First-principles data

[rev-vdW-DF2] Sn4STe7 (space group Pm, monoclinic): mean distance d_avg of the 6 nearest atoms from the Sn site = 3.115 Å
[DFT-PBE] CdP2 (space group I4_122, tetragonal), +4.5% shear strain between [110] and [001]: calculated minimum direct band gap = 1.468 eV [measured: unstrained CdP2 (P43212): band gap = 2.02 eV (single crystal, 293 K)]
[optB88-vdW] TaFeBa2O6 (space group Fm-3m, cubic): largest local magnetic moment (spin contribution) = 3.950 μB
[DFT (LDA)] MoSeTe, isolated sheet, +4.8% biaxial strain in its plane (remark: doubtful): EA = 4.95 eV
[r²SCAN+D3(BJ)-ATM] ZnMgO2 (space group P-3m1, trigonal): calculated band gap = 2.67 eV [measured: Mg0.5Zn0.5O (alloy): band gap = 4.5 eV (film)]
[WC] ZrHfSe4, isolated sheet, on the lattice of HfZrS4: work function φ = 5.25 eV
[DFT-PBEsol] NbP (space group I41md), +0.75% biaxial strain in the (001) plane: V/N = 15.7 Å3/atom
[DFT-PBEsol] MgCd2PAs (space group P3m1), +3.6% uniaxial strain along [11-20]: V/N = 21.2 Å3/atom
[Stillinger-Weber (force field)] Zn2Hg2SeSTe2 (space group P3m1, trigonal), -1.5% uniaxial strain along [0001]: E(ε) − E(0) = 1.354 meV atom⁻¹, uniaxial tensile stress (negative in compression) = -1.045 GPa
[DFT (r2SCAN)] AlB2-type TiB2, -3% biaxial strain in the (11-20) plane (remark: without LO-TO splitting): highest-frequency Γ mode without LO–TO splitting = 973 cm-1
[DFT-PBEsol] Ni2PtFe (space group P2/m, monoclinic), +2.25% biaxial strain in the (010) plane: V/N = 12.2 Å3/atom
[HSE06@PBE] AlIn2P2As (space group P3m1, trigonal), at 6 GPa: calculated band gap = 1.59 eV
[DFT-PBEsol] FeMgCaH6 (space group F-43m, cubic): wavenumber of the lowest-lying optical phonon at the Brillouin zone centre (negative if imaginary) = 182.6 cm-1, average electronic part of the relative permittivity = 5.431, directionally averaged long-wavelength refractive index = 2.331, extraordinary minus ordinary refractive index = 0.000
[DFT-PBE] Ga3TiN4 (space group Pm-3m, cubic): Poisson's ratio from the Hill-averaged bulk and shear moduli = 0.281, longitudinal acoustic velocity (polycrystalline average) = 7.255 km s⁻¹, polycrystalline transverse sound velocity = 4.007 km s⁻¹, θD from the mean sound velocity = 617.8 K
[PW91] WTaS4, isolated sheet, +4.5% uniaxial strain along a shortest lattice vector, other dimensions held: calculated band gap = 0.00 eV
[PBE+U] CrYO3 (space group Pnma, orthorhombic) (remark: not the ground state): largest local magnetic moment (spin contribution) = 2.914 μB [measured: ordered moment = 3 μB (orthorhombic perovskite, for Cr, neutron diffraction)]
[DFT-PBEsol] Sn5Ge3 (space group Cm, monoclinic): V/N = 30.0 Å3/atom
[DFT-PBEsol] BiFeO3 (space group R3c, rhombohedral) (remark: not the ground state): theoretical density = 9.022 g/cm³, ⟨dNN⟩ = 2.030 Å, cell length a = 5.459 Å, unit-cell parameter c = 13.38 Å, mean distance d_avg of the 6 nearest atoms from the Fe site = 1.964 Å [measured: density = 8.38 g/cm³ (bulk), a = 5.58, c = 13.874 Å (rhombohedral R3c, powder, XRD Rietveld)]
[DFT-PBEsol] InScN2 (space group P3m1), -1% biaxial strain in the (0001) plane: calculated band gap = 1.45 eV
[DFT-PBEsol] MgSiO3 ilmenite, -1.5% biaxial strain in the (0001) plane: wavenumber of the lowest-lying optical phonon at the Brillouin zone centre (negative if imaginary) = 289.1 cm-1
[DFT-PBE] MgFeO2 (space group Pmmm), +0.5% biaxial strain in the (001) plane (remark: doubtful: the result may have an error that comes from the set-up or the analysis): largest local magnetic moment (spin contribution) = 3.269 μB
[DFT-PBE] MnW3 (space group Pm-3n, cubic) (remark: doubtful): density of states within about 0.2 eV of the Fermi energy = 1.059 states/eV per atom
[GW (G0W0@PBE)] GeSi3 (space group P3m1, trigonal), +2% biaxial strain in the (10-10) plane: calculated band gap = 0.59 eV
[MACE-MPA-0 (machine-learned potential)] Ta3Hf2O10 (space group C2/m, monoclinic): enthalpy of formation = -2.98 eV/atom
[DFT-PBEsol] ZrHf4C5 (space group R-3m, rhombohedral), -1% biaxial strain in the (0001) plane: density of states within about 0.2 eV of the Fermi energy = 0.146 states/eV per atom
[DFT-PBEsol] rhombohedral LaAlO3 (space group R-3c), -1% biaxial strain in the (0001) plane: cell length a = 5.299 Å, unit-cell parameter c = 13.11 Å, theoretical density = 6.684 g/cm³, ⟨dNN⟩ = 2.006 Å, shortest center-to-vertex distance in the Al coordination polyhedron = 1.887 Å, maximum first-shell bond length around aluminum = 1.887 Å [measured: unstrained LaAlO3 (pseudocubic perovskite, R-3c): density = 6.51 g/cm³ (single crystal, 298 K); unstrained LaAlO3 (pseudocubic, R-3c): a = 3.788 Å (single crystal, pseudocubic cell)]
[PET-MAD-S 1.6 (machine-learned potential)] RuWO4 (space group Cmmm, orthorhombic), +2.4% biaxial strain in the (001) plane: E(ε) − E(0) = 12.56 meV atom⁻¹, ⟨σ∥⟩ (tension positive) = 8.171 GPa
[revTPSS] Ce2NiSi3 (space group P-6m2): calculated band gap = 0.00 eV
[AM05] In3AlP2As2 (space group C2) (remark: doubtful: it includes the strain energy of another functional's geometry): enthalpy of formation = -0.27 eV/atom
[DFT-PBE] InAgTl2Cl6 (space group P-3m1, trigonal): V/N = 31.4 Å3/atom
[GFN1-xTB (tight binding)] h-BN, +0.8% uniaxial strain along [11-20] (remark: without LO-TO splitting): highest-frequency Γ mode without LO–TO splitting = 1245 cm-1 [measured: unstrained BN (hexagonal, AA' stacking, P63/mmc): highest zone-centre phonon = 1367 cm⁻¹ (infrared spectroscopy)]
[DFT-PBEsol] Ti2SrBaO6 (space group Amm2, orthorhombic), -1.5% uniaxial strain along [001]: cell length a = 7.893 Å, unit cell dimension b = 5.597 Å, unit-cell parameter c = 5.522 Å, theoretical density = 5.672 g/cm³, ⟨dNN⟩ = 2.078 Å, shortest center-to-vertex distance in the O coordination polyhedron = 1.902 Å